Formula, Space group, Case, Method, Remark, Highest Γ-point phonon frequency [cm^-1], measured
Ga2PAs, P-4m2, -, DFT (PBE), without LO-TO splitting, 350, -
Nb2O5, C2/m, -, SevenNet-l3i5 (machine-learned potential), without LO-TO splitting, 927, "Nb2O5 (H, P2/m): highest zone-centre phonon 995 cm⁻¹ (298 K)"
tin monocarbide, "P-6m2, #187", -, rev-vdW-DF2, without LO-TO splitting, 705, -
Lu2HgO4, "I4/mmm, #139", -, MACE-MPA-0 (machine-learned potential), without LO-TO splitting, 698, -
diantimony tritelluride, "R-3m, #166", +1% (0001) biaxial strain, PBE+D3(BJ), without LO-TO splitting, 164, "unstrained Sb2Te3 (rhombohedral, R-3m): highest zone-centre phonon 165 cm⁻¹ (Raman spectroscopy)"
Ga2NP, "P3m1, #156", +2.4% [0001] uniaxial strain, DFT-LDA, without LO-TO splitting, 555, -
GeZrO4, "Pc, #7", -, DFT (PBEsol), without LO-TO splitting, 767, "GeZrO4 (I41/a): highest zone-centre phonon 802 cm⁻¹ (powder, Raman spectroscopy)"
PtSe, -, "sheet, on the lattice of PtTe", SevenNet-0 (machine-learned potential), without LO-TO splitting, 162, -
GaAlN2, P3m1, -0.75% biaxial strain in the (11-20) plane, DFT (PBE), without LO-TO splitting, 696, -
HgZnTe2, P3m1, -, DFT (PBEsol), without LO-TO splitting, 174, -
K2GeF6, P-3m1, "+1% uniaxial strain along [0001], other dimensions held", DFT (PBEsol), without LO-TO splitting, 580, "unstrained K2GeF6 (P-3m1): highest zone-centre phonon 630 cm⁻¹ (powder, Raman)"
ZnCdSeTe, "R3m, #160", -, DFT-LDA, without LO-TO splitting, 191, -
rock-salt columbium carbide, "Fm-3m, #225", "(001) plane strained biaxially by +2.4%, remaining dimensions unchanged", MEAM (force field), without LO-TO splitting, 543, "unstrained NbC (Fm-3m): zone-centre TO phonon 17 THz (zone-centre optical mode, TO and LO not distinguished)"
dhcp Pd, P63/mmc, +2% biaxial strain in the (0001) plane, PET-OMat-S (machine-learned potential), without LO-TO splitting, 209, -
strontium titanium trioxide, "Amm2, #38", "under uniaxial strain of +1.6% in the [100] direction, other dimensions fixed", DFT (r2SCAN), without LO-TO splitting, 543, "unstrained SrTiO3 (cubic perovskite, Pm-3m): highest zone-centre phonon 546 cm⁻¹ (earlier experimental reports)"
CdKSb, "P4/nmm, #129", "(001) plane strained biaxially by -3%, remaining dimensions unchanged", DFT (r2SCAN), without LO-TO splitting, 157, -
marcasite-type RuAs2, Pnnm, at 4 GPa, DFT (r2SCAN), without LO-TO splitting, 313, -
Zn2Cd4SSe5, "P3m1, #156", -, Stillinger-Weber (force field), without LO-TO splitting, 366, -
Al2PSb, P-4m2, -1.2% uniaxial strain along [100], PET-OMat-S (machine-learned potential), without LO-TO splitting, 378, -
Ni2La, "Fd-3m, #227", in the HfNi2 lattice, DFT (PBEsol), without LO-TO splitting, 358, -
Bi2YO4Cl, "P4/mmm, #123", +1.5% [001] uniaxial strain, DFT (PBE), without LO-TO splitting, 518, -
SnGe, "F-43m, #216", under an applied pressure of 3 GPa, DFT (PBE), without LO-TO splitting, 235, -
rubidium auride, "Pm-3m, #221", -, PBE+SOC, without LO-TO splitting, 61, -
TiSiC2, "P6_3mc, #186", -, AM05, without LO-TO splitting, 802, -
BAlAsSb, P3m1, -, SevenNet-l3i5 (machine-learned potential), without LO-TO splitting, 580, -
WSSe, -, "sheet, -1.6% biaxial strain in its plane", DFT (PBEsol), without LO-TO splitting, 425, -
w-boron nitride, "P6_3mc, #186", +1.5% [0001] uniaxial strain, PBE+D3(BJ), without LO-TO splitting, 1110, "unstrained BN (hexagonal, AA' stacking, P63/mmc): highest zone-centre phonon 1367 cm⁻¹ (infrared spectroscopy)"
LiKTe, "P4/nmm, #129", -, SevenNet-l3i5 (machine-learned potential), without LO-TO splitting, 283, -
zinc-blende ZnS, "F-43m, #216", +0.75% [111] uniaxial strain, DFT (PBEsol), without LO-TO splitting, 279, unstrained ZnS (F-43m): highest zone-centre phonon 277 cm⁻¹ (Raman scattering at room temperature)
BaLiAs, "P-6m2, #187", +1.2% (0001) biaxial strain, DFT (r2SCAN), doubtful; without LO-TO splitting, 404, -
rutile TiO2, P42/mnm, +0.75% biaxial strain in the (001) plane, DFT (PBE), without LO-TO splitting, 765, "unstrained TiO2 (rutile, P42/mnm): highest zone-centre phonon 826 cm⁻¹ (Raman-active B2g mode)"
aluminium nitride, "P6_3/mmc, #194", initial structure: NiAs type, DFT (PBEsol), without LO-TO splitting, 786, "AlN (F-43m): highest zone-centre phonon 646 cm⁻¹ (film, infrared spectroscopic ellipsometry)"